Calculated properties

SnGe3O8 (P2), -2% uniaxial strain along [001]; PBEsol (remark: without LO-TO splitting); highest zone-center phonon frequency: 774 cm-1
PbTi2SnO6 (P4/mmm); PBEsol (remark: without LO-TO splitting); highest zone-center phonon frequency: 710 cm-1
ordered Mg0.5Zn0.5Se (P3m1, #156); LDA (remark: doubtful; without LO-TO splitting); highest zone-center phonon frequency: 296 cm-1
Li2InScO4 (P-3m1, #164); PBEsol (remark: without LO-TO splitting); highest zone-center phonon frequency: 911 cm-1
Ge; LDA (remark: without LO-TO splitting); highest zone-center phonon frequency: 295 cm-1; vs experimental value: highest zone-centre phonon 301 cm⁻¹ (Raman spectroscopy)
Cd2Mn2O7 (Fd-3m, #227); MACE-MPA-0 (machine-learned potential) (remark: without LO-TO splitting); highest zone-center phonon frequency: 567 cm-1
CuGaSSe (Pmm2); PET-MAD-S 1.6 (machine-learned potential) (remark: without LO-TO splitting); highest zone-center phonon frequency: 317 cm-1
InGa2As3 (P3m1, #156), +1.6% equibiaxial strain in (10-10); r2SCAN (remark: without LO-TO splitting); highest zone-center phonon frequency: 249 cm-1
InTe (P63/mmc); r²SCAN+D3(BJ) (remark: without LO-TO splitting); highest zone-center phonon frequency: 207 cm-1
GeSb2Se4 (I-4m2, #119); MACE-MPA-0 (machine-learned potential) (remark: without LO-TO splitting); highest zone-center phonon frequency: 142 cm-1
MgScSe2I (P2/m, #10); PBEsol (remark: without LO-TO splitting); highest zone-center phonon frequency: 288 cm-1
La2FeAl8 (P4/mmm, #123); MACE-MPA-0 (machine-learned potential) (remark: without LO-TO splitting); highest zone-center phonon frequency: 350 cm-1
SnBiSbS4 (I-4m2, #119); PET-OMAD-S (machine-learned potential) (remark: without LO-TO splitting); highest zone-center phonon frequency: 220 cm-1
C (Fd-3m, #227), -1% equibiaxial strain in (001); AIREBO (force field) (remark: without LO-TO splitting); highest zone-center phonon frequency: 1686 cm-1; vs experimental value: unstrained C (diamond, Fd-3m): highest zone-centre phonon 1332 cm⁻¹ (single crystal, Raman)
CuPt-ordered In0.5Al0.5P; PBEsol (remark: without LO-TO splitting); highest zone-center phonon frequency: 418 cm-1
ordered Ge0.375Si0.625 (Amm2, #38), +3% equibiaxial strain in (001); PBEsol (remark: without LO-TO splitting); highest zone-center phonon frequency: 456 cm-1
NaGa4 (I4/mmm, #139), +1% strain applied along the [001] axis; PET-OMat-S (machine-learned potential) (remark: without LO-TO splitting); highest zone-center phonon frequency: 222 cm-1
Pt2Mo-type VNi2, +2% strain applied along the [100] axis; MEAM (force field) (remark: without LO-TO splitting); highest zone-center phonon frequency: 399 cm-1
ordered Si0.375Ge0.625 (Pmm2, #25); PBEsol (remark: without LO-TO splitting); highest zone-center phonon frequency: 461 cm-1
Pd3CuSn4 (P-3m1, #164), keeping the Au3CuSn4 lattice; r2SCAN (remark: without LO-TO splitting); highest zone-center phonon frequency: 198 cm-1
Ga5P2As2Sb (Imm2); GFN1-xTB (tight binding) (remark: without LO-TO splitting); highest zone-center phonon frequency: 313 cm-1
clinocervantite (SbO2), uniaxial [100] strain of +3%, laterally clamped; PBEsol (remark: without LO-TO splitting); highest zone-center phonon frequency: 745 cm-1
Li2BiNbO6 (Fm-3m, #225); PET-OMat-S (machine-learned potential) (remark: without LO-TO splitting); highest zone-center phonon frequency: 837 cm-1
ordered W0.5Mo0.5N (P-3m1, #164); PBE (remark: without LO-TO splitting); highest zone-center phonon frequency: 600 cm-1